Simulation summary

Ba₃BAsO₃ in P6₃/mmc, neutral interstitial Cu, periodic cell with 32 atoms by PBE => maximum host-atom displacement 0.948 Å
InAl₂P₂As in P3m1 by PBEsol => unit-cell parameter a 4.013 Å, unit cell dimension c 9.832 Å
In₂AlNSb₂ in I4̄m2, (100) surface, 6.2-Å-thick slab by r2SCAN => DOS within ~0.2 eV of EF 0.166 states/eV per atom
bismuth chromite in R32 by HSE03 => largest on-site spin moment 2.483 μ_B; vs measured: BiCrO3 (C2/c): ordered moment 2.55 μB (for Cr, by neutron diffraction)
manganese disulphide in Fd3̄m, (001) surface, 4.7-Å-thick slab by PBEsol => work function φ 5.46 eV
manganese gallium germanide MnGaGe in P4/nmm, (100) surface, 7.9-Å-thick slab by r2SCAN => DOS within ~0.2 eV of EF 0.468 states/eV per atom, spin polarization around the Fermi energy -14.05 %, largest on-site spin moment 3.452 μ_B
NaLiGe₂Si₂N₆ in Cm by LDA => heat of formation -1.11 eV atom⁻¹
CuCl, (110) film, about 9 Å thick, with Br for the outermost Cl by PBE+D3(BJ) => electron affinity χ 3.97 eV
thorium sulfide ThS₃ in P2₁/m by MACE-MPA-0+D3(BJ) (machine-learned potential) => incompressibility 45 GPa
tin titanium sulfide SnTiS₄ in P3̄m1, In-for-Ti substitution, substitution level 1/4 by LDA (remark: doubtful: it includes the strain energy of another functional's geometry) => substitution energy E_sub 3.44 eV
TbAl4 in Imma by r2SCAN => cell volume per atom 18.7 Å³ per atom
zirconium tin selenide ZrSnSe₄ in P2/m, ultrathin sheet, layer count 1 by PBE+D3(BJ) => work function φ 5.82 eV
H₄MgZnO₄ in C2/m, Cu-for-Mg substitution, substitution level 1/4 by PET-OMat-S+D3(BJ) (machine-learned potential) => substitution energy E_sub 5.37 eV
lanthanum lutetium oxide in P3m1, (112̄0) surface, 7.5-Å-thick slab by HSE06 => theoretical Eg^dir 4.191 eV; vs measured: bulk LaLuO3 (perovskite, Pnma): optical gap 5.6 eV
TiP-type hafnium monophosphide in P6₃/mmc by PET-OMat-S (machine-learned potential) => cell volume per atom 18.0 Å³ per atom
In9Ga3Se9TeS2 in P31m by r2SCAN+D3(BJ) (remark: doubtful: it includes the strain energy of another functional's geometry) => ΔH_mix relative to In₃GaSe₃S (P3m1) and In₃GaSe₃Te (P3m1) -5.025 meV per atom